DFT results

Crystal & Space group & Functional & Volume [Å³ per atom] & experiment \\
\hline
In2 S8 Zn5 & P2, #3 & r2SCAN & 21.7 & - \\
ordered AgGa$_{0.5}$Al$_{0.5}$Te$_{2}$ & I-4, #82 & r2SCAN+rVV10 & 30.2 & - \\
Na2ZnIn3 & Cm & r2SCAN & 25.3 & - \\
Bi4 Ca10 O3 & I4/mmm, #139 & r2SCAN+rVV10 & 24.1 & - \\
Bi1 Cu3 Se4 & Cm, #8 & HSE06 & 22.1 & - \\
ordered CuIn$_{0.5}$Al$_{0.5}$Te$_{2}$ & I-4, #82 & r2SCAN+rVV10 & 28.4 & - \\
Fe1 Pt6 Ta1 & P4/mmm, #123 & r2SCAN & 15.2 & - \\
As4 Ce2 Zn1 & Cmm2, #35 & r2SCAN+rVV10 & 22.5 & - \\
Bi1 In1 O2 & P6$_{3}$/mmc, #194 & r2SCANh & 16.6 & - \\
Fe2Al3 & I4/mmm & r2SCAN & 12.4 & - \\
B-niobium(V) oxide & - & HSE06 & 12.0 & volume 11.91 Å³/atom (diffraction) \\
Ba2 O5 Sc2 & Pbam, #55 & PBE0 & 15.6 & - \\
Ge2 Mo1 Ti2 & P4/mbm, #127 & r2SCAN & 15.6 & - \\
Ba3 Bi4 O12 & Im-3m, #229 & r2SCAN & 16.5 & - \\
Ni5 Si3 & P6$_{3}$/mcm, #193 & r2SCAN & 11.1 & - \\
Cd2 S3 Zn1 & Imm2, #44 & r2SCAN & 23.3 & - \\
Ba5 O15 Ta4 & P-3m1, #164 & r2SCAN & 14.4 & volume 14.23 Å³/atom (diffraction) \\
Ge1 Ta2 & Pnma, #62 & r2SCAN & 16.8 & - \\
Bi1 Sb1 Th1 & P4/nmm, #129 & vdW-DF-cx & 29.9 & - \\
Ga1 Te5 Y5 & C2/m, #12 & HSE06 & 31.3 & - \\
Cd2 Cu1 Ga1 Te4 & I-42m, #121 & r2SCAN+rVV10 & 30.6 & - \\
scheelite-type lithium gadolinium molybdate & I-4, #82 & r2SCAN+U & 12.4 & - \\
Be1 Mg1 Te2 & I-42d, #122 & r2SCAN & 27.7 & - \\
Bi4 F2 O1 Sr8 & I4/mmm, #139 & r2SCAN & 30.1 & - \\
Al1 Ni2 P1 & P2$_{1}$/c, #14 & PBEsol & 12.1 & - \\
Co1 Ga1 La2 O6 & C2/m, #12 & r2SCAN+rVV10 & 11.2 & - \\
Mg2 Te3 Zn1 & Cc, #9 & HSEsol & 31.3 & - \\
Sc2WC2 & P-3m1 & r2SCAN & 13.8 & - \\
Fe1 La1 Mn1 Si2 & P4/nmm, #129 & r2SCAN & 17.7 & - \\
Cd2 Na13 & P-1, #2 & r2SCAN+rVV10 & 33.0 & - \\
O8 Sn1 Zr3 & I-42m, #121 & r2SCAN+rVV10 & 11.3 & - \\
P1 Sb1 Sn1 Zn1 & I2$_{1}$2$_{1}$2$_{1}$, #24 & r2SCAN+rVV10 & 26.4 & - \\